{"formula": "BaAl2O(BO3)2", "sg": "R32, #155", "xc": "HSE06 hybrid DFT", "calculated VBM–CBM gap [eV]": 6.4, "measured": "optical gap 6.19 eV"}
{"formula": "TiIrPt2", "sg": "P4/nmm, #129", "xc": "r2SCAN meta-GGA", "atomic volume [Å³ per atom]": 15}
{"formula": "Pt/Co3/Re1/Pd1 stack under −2% strain", "xc": "DFT (PBEsol)", "strain energy E_strain of the magnet/cap stack [J m⁻²]": 1.95}
{"formula": "orthorhombic potassium magnesium chloride", "xc": "r2SCAN+rVV10", "calculated VBM–CBM gap [eV]": 5.7}
{"formula": "SiO2: α-quartz with 1 N and 1 O added, in charge state −2, structure c84ff1", "xc": "Our DFT code (PBEsol)", "energy change from the start [eV]": -0.61}
{"formula": "RbYSe2", "sg": "R-3m, #166", "xc": "r2SCAN+rVV10", "theoretical density [g/cm³]": 4.57, "E_hull (compound itself excluded from the hull) [meV/atom]": -173, "atomization energy per atom [eV per atom]": 4.69}
{"formula": "ZnBe2O3", "sg": "Imm2", "xc": "r2SCAN meta-GGA", "shear modulus G [GPa]": 109, "modulus of elasticity [GPa]": 276}
{"formula": "Cu2Sb-type manganese aluminum germanide", "sg": "P4/nmm, #129", "xc": "r2SCAN meta-GGA", "atomic volume [Å³ per atom]": 15, "measured": "volume 15.15 Å³/atom (diffraction)"}
{"formula": "delta′-LiAl3", "sg": "Pm-3m", "xc": "r2SCAN+rVV10", "total magnetic moment per atom [μ_B/atom]": 0.0}
{"formula": "Sr7Ti6GeO21", "sg": "R-3, #148", "xc": "r2SCAN meta-GGA", "atomic volume [Å³ per atom]": 12}
{"formula": "CaRhSi3", "sg": "I4mm", "case": "(101) surface", "xc": "r2SCAN meta-GGA", "specific surface energy [J m⁻²]": 1.2}
{"formula": "Ag2ZrI6", "sg": "R-3, #148", "xc": "r2SCAN+rVV10", "calculated VBM–CBM gap [eV]": 1.3}
{"formula": "Ge, doped with 10^19.75 cm⁻³ Al, grown at 900 °C with 10^−1.5 bar of hydrogen, annealed at 725 °C", "xc": "Our DFT code (r2SCAN)", "remark": "an upper limit", "log10 of the number of compensating elementary charges per cm³": 12}
{"formula": "Pa2Ni6Ir2P", "sg": "Amm2, #38", "xc": "r2SCAN meta-GGA", "total magnetic moment per atom [μ_B/atom]": 0.0}
{"formula": "YTa6Ru3", "sg": "P4/mmm, #123", "case": "(001) slab, different surface termination", "xc": "r2SCAN meta-GGA", "specific surface energy [J m⁻²]": 2.0}
{"formula": "ScOF (scandium oxyfluoride)", "sg": "Fddd, #70", "xc": "r2SCAN meta-GGA", "theoretical density [g/cm³]": 3.81, "atomization energy per atom [eV per atom]": 6.62}
{"formula": "LiGaO2 (lithium gallium oxide)", "sg": "Pmc21, #26", "xc": "r2SCAN+rVV10", "electron density-of-states effective mass [m_0]": 0.38, "m*e along the lightest axis [m_0]": 0.34, "largest principal value of the conduction-band effective mass tensor [m_0]": 0.43, "energy separation to the next conduction band at the CBM [eV]": 3.18, "hole DOS mass [m_0]": 4.49, "mh* along the lightest direction [m_0]": 1.45}
{"formula": "Na2MoO4 (sodium molybdate)", "sg": "Fd-3m, #227", "xc": "DD-r2SCANH with spin-orbit coupling", "DD-r²SCANH direct–fundamental gap difference Eg,dir − Eg [eV]": 0.02}
{"formula": "CsAu(IO3)4", "sg": "P-1, #2", "xc": "r2SCAN meta-GGA", "enthalpy of formation [eV per atom]": -0.4}
{"formula": "CaAu2Si2", "sg": "I4/mmm, #139", "xc": "r2SCAN meta-GGA", "total magnetic moment per atom [μ_B/atom]": 0.0}
{"formula": "BaHgO2", "sg": "R-3m", "xc": "r2SCAN meta-GGA", "enthalpy of formation [eV per atom]": -1.8}
{"formula": "LaErCl6", "sg": "P-3", "xc": "r2SCAN+rVV10", "atomic volume [Å³ per atom]": 25}
{"formula": "SmPdCd", "sg": "P-62m, #189", "xc": "r2SCAN meta-GGA", "theoretical density [g/cm³]": 9.16, "E_hull (compound itself excluded from the hull) [meV/atom]": -11, "DOS at the Fermi level [per eV per atom]": 0.66}
{"formula": "Cd-doped (10^16.7 cm⁻³) InSe alloyed with 40% GaSe and grown at 650 °C with an anion share of 0.89", "xc": "HSE06 defect energies in mass action", "remark": "in holes, at the solubility limit", "log10 of the doping limit in cm⁻³": 16.23}
{"formula": "Ga-doped 4H-SiC (10^20.65 cm⁻³) grown at 2200 °C with an anion share of 1", "xc": "Our DFT code (r2SCAN)", "log10 p (cm^-3)": 20.65}
{"formula": "Cs2Cu6Au9", "sg": "P4/mmm", "xc": "DFT (PBE)", "enthalpy of formation [eV per atom]": -0.1}
{"formula": "Ca2YO2(PO4)", "sg": "Cmc21, #36", "xc": "r2SCAN meta-GGA", "stabilisation energy of the self-trapped hole relative to the delocalised hole [eV]": 0.79, "separation between the STH level and the top of the valence band [eV]": 2.23}
{"formula": "Ta-doped (10^17.5 cm⁻³) MoS2 alloyed with 20% WS2 and grown at 1025 °C with an anion share of 0.7", "xc": "VASP (PBEsol)", "remark": "in holes, at the solubility limit", "log10 of the doping limit in cm⁻³": 20.98}
{"formula": "KCaP", "sg": "Pnma", "xc": "r2SCAN+U, at the excited state's structure", "depth of the Eu²⁺ 5d level below the conduction band minimum [eV]": 0.24}
{"formula": "ZrP2S6", "sg": "P42/m", "xc": "HSE06 hybrid DFT", "calculated VBM–CBM gap [eV]": 2.5}
{"formula": "Pb2PdBr6", "sg": "P21/c, #14", "case": "H(i)", "xc": "the study of a defect (r2SCAN+rVV10, against HSE06's band edges)", "ΔEf of the defect at midgap under optimal growth conditions for its formation [eV]": 0.97}
{"formula": "TiNF (titanium nitride fluoride)", "sg": "R-3m, #166", "xc": "r2SCAN+D4", "E_hull (compound itself excluded from the hull) [meV/atom]": 200}